## Ag2S (Pn-3m)
PBE results
volume per atom: 26.9 Å^3/atom
experimental value: Ag2S (P21/c): volume = 18.93 Å³/atom (diffraction)

## magnesite (MgCO3)
PBE+D3 results
volume per atom: 9.5 Å^3/atom
experimental value: volume = 9.32 Å³/atom (diffraction)

## ilmenite MgSnO3
PBEsol results
volume per atom: 11.3 Å^3/atom

## hexagonal Li3Sb (P63/mmc)
PBE results
volume per atom: 19.8 Å^3/atom
experimental value: volume = 19.88 Å³/atom (diffraction)

## Ti2MoCN2 (I4/mmm)
PET-MAD-S 1.6 (machine-learned potential) results
volume per atom: 9.8 Å^3/atom

## delafossite CuAlO2 (R-3m)
PBEsol results
volume per atom: 9.9 Å^3/atom
experimental value: volume = 10.04 Å³/atom (diffraction)

## hexagonal close-packed Ru
LDA results
volume per atom: 13.1 Å^3/atom
experimental value: volume = 13.57 Å³/atom (diffraction)

## B1 NbC, under biaxial strain of -0.8% in the (001) plane
MEAM (force field) results
volume per atom: 11.7 Å^3/atom
experimental value: unstrained NbC (Fm-3m): volume = 11.16 Å³/atom (diffraction)

## ZnCdO2 (P4/mmm)
LDA results
volume per atom: 11.1 Å^3/atom

## SnSiO4 (I-4), uniaxial strain ε = -2.4% along [001]
PET-OMat-S (machine-learned potential) results
volume per atom: 18.4 Å^3/atom

## InGa2AlAs4 (I-42m)
PBEsol results
volume per atom: 24.0 Å^3/atom

## alpha-LiAlO2 (R-3m), P = 1.5 GPa
PET-MAD-S 1.6 (machine-learned potential) results
volume per atom: 7.9 Å^3/atom
experimental value: LiAlO2 (P41212) at ambient pressure: volume = 10.43 Å³/atom (345 K, diffraction)